r2SCAN meta-GGA run on Au2RuMoO6 in Pm finished: D_calc = 7.27 g/cc, formation energy with respect to competing phases = 127 meV/atom, E_coh = 4.66 eV atom⁻¹, D(EF) = 0.24 per eV per atom
GGA-PBEsol run on A15 triniobium aluminide, (211) facet finished: workfunction = 4.00 eV
r2SCAN meta-GGA run on YAuF6 in P42/m finished: E_f = -2.77 eV atom⁻¹
r2SCAN+U+rVV10 run on GeW2O7 in C2 finished: calculated smallest valence-to-conduction band separation at the same k-point = 1.32 eV
revTPSS run on TaNiB in Pnma finished: atomic volume = 10.7 Å³ per atom
r2SCAN+rVV10 run on ordered ZnTe0.5S0.5 in Pca21 finished: magnetic moment per atom = 0.00 μB per atom
GGA-PBEsol run on Ir2Zn3Sn5 in C2/c, compare: mixture finished: GGA-PBEsol atomic volume = 20.61 Å³ per atom, PBEsol formation energy = -0.216 eV atom⁻¹
r2SCAN meta-GGA run on LaMg2GaO5 in Cmcm finished: atomic volume = 11.6 Å³ per atom
r2SCAN meta-GGA run on ZrRuO4 in P-1 finished: maximum atomic magnetic moment μ_max = 1.06 μB, magnetization = 0.01 T, spin polarization ratio at the Fermi energy (absolute value) = 14 %
r2SCAN+rVV10 run on osmium disulfide in Pnnm finished: calculated smallest valence-to-conduction band separation at the same k-point = 0.79 eV
r2SCAN+rVV10 run on MgAlPO in P2 finished: D_calc = 2.65 g/cc, formation energy with respect to competing phases = 104 meV/atom, E_coh = 4.77 eV atom⁻¹
r2SCAN+U run on iron phosphate in C2 finished: maximum atomic magnetic moment μ_max = 3.33 μB, magnetization = 0.00 T, energy advantage of parallel spin alignment over the best alternative arrangement = -4 meV per magnetic atom; vs expt.: FePO4 (Pnma): ordered moment = 4.15 μB (for Fe, at 2 K, by neutron diffraction, on a powder)
a test of r2SCAN+U's magnetic order (no splitting calculated) run on CoTiO4 in I41md (remark: not an altermagnet) finished: HSE06-calculated average altermagnetic (AM) splitting of opposite-spin bands = 0.000 eV
r2SCAN+rVV10 run on Ge3SiTe5 in P3m1 finished: magnetic moment per atom = 0.00 μB per atom
r2SCAN meta-GGA run on K2Co2Si2O7(O2) in P-1 finished: maximum atomic magnetic moment μ_max = 2.71 μB, magnetization = 0.00 T, energy advantage of parallel spin alignment over the best alternative arrangement = -40.7 meV per magnetic atom
r2SCAN+U run on Fe2GaCrO6 in Cm finished: formation energy with respect to competing phases = 29 meV/atom
optB86b-vdW run on SbBrCl3 in P1 finished: chain binding energy = 153 meV/Å, ΔE (isolated chain − lowest-energy solid) = 229 meV/Å
r2SCAN+rVV10 run on CaBi2 in Cmcm finished: magnetic moment per atom = 0.00 μB per atom
r2SCAN+U run on CoRh3O6 in R3 finished: maximum atomic magnetic moment μ_max = 2.50 μB, magnetization = 0.22 T, spin polarization ratio at the Fermi energy (absolute value) = 84 %, energy advantage of parallel spin alignment over the best alternative arrangement = 18 meV per magnetic atom
r2SCAN+rVV10 run on BPTeSe3 in P1 finished: D_calc = 4.06 g/cc, formation energy with respect to competing phases = 187 meV/atom, E_coh = 3.39 eV atom⁻¹
a test of r2SCAN's magnetic order (no splitting calculated) run on monoclinic chromium(II) sulfide finished: HSE06-calculated average altermagnetic (AM) splitting of opposite-spin bands = 0.000 eV
r2SCAN meta-GGA run on Mn4Co8Si2AsP in P4/mmm, (102) facet finished: E_surf = 2.17 J m-2
r2SCAN meta-GGA run on ordered Ta0.5Nb0.5Ir4 in Amm2 finished: calculated band gap = 0.00 eV
HSE06 hybrid DFT run on Hg2Ru2O7 in Fd-3m finished: calculated smallest valence-to-conduction band separation at the same k-point = 1.22 eV
r2SCAN meta-GGA run on CeYO3 in Pnma finished: E_f = -3.72 eV atom⁻¹
r2SCAN+U run on Mg11Mn8Fe2Ge8VO40 in R-3m finished: atomic volume = 10.5 Å³ per atom
a photovoltaic cell's simulation (drift-diffusion, with HSE06's gap and AMSET on r2SCAN's bands) run on TlPb2BiO4 in Cmm2 finished: PCE under a 405 nm laser = 27.1 %, FF under 405 nm laser irradiation = 73 %, Isc per watt of incident laser power at 405 nm = 302 mA/W, PV cell open circuit voltage under laser light (λ = 405 nm) = 1.23 V
r2SCAN+rVV10 run on BeAlAsTe in Pmn21 finished: atomic volume = 22.6 Å³ per atom
HSE06 hybrid DFT run on K2Ba3Ta2Re2O13 in Cmcm finished: calculated smallest valence-to-conduction band separation at the same k-point = 1.46 eV
HSE06, with r2SCAN's spin-orbit correction run on BaCu2O2 in I41/amd, light: 405, lifetime: 1, gap: HSE06, bands: semilocal finished: calculated band gap Eg in the photovoltaic cell = 2.56 eV
r2SCAN meta-GGA run on chalcopyrite BeGeN2 finished: magnetic moment per atom = 0.00 μB per atom
r2SCAN+U run on Zn2FeScO5 in Pca21 finished: maximum atomic magnetic moment μ_max = 3.80 μB, magnetization = 0.00 T, energy advantage of parallel spin alignment over the best alternative arrangement = -133 meV per magnetic atom